Calculations on a (001) film of KO4Cl (about 7 Å thick) with RPBE yield a computed Eg of 5.48 eV.
With PBEsol, we obtain for the (11-20) surface of GeSi3 (space group R3m) (5.8 Å film, hydrogen-capped) a computed Eg of 1.39 eV.
Calculations on a (11-20)-oriented δ1-molybdenum mononitride surface (film thickness 10.0 Å) with LDA yield a computed Eg of 0.00 eV. In the lab, bulk MoN (hexagonal, ordered, P63mc) shows a band gap of 0 eV (a metal, no gap).
Calculations on trigonal Cs3Sb2Br9 (space group P-3m1) with r²SCAN+D3(BJ)-ATM yield a computed Eg of 2.08 eV. When it is measured, the optical gap is 2.52 eV (powder, absorption edge).